First-principles data

Crystal; Functional; Volume per atom [Å³/atom]; experiment
millerite-type nickel monoselenide; DFT (r2SCAN); 16.1; NiSe (P63/mmc): volume = 15.55 Å³/atom (diffraction)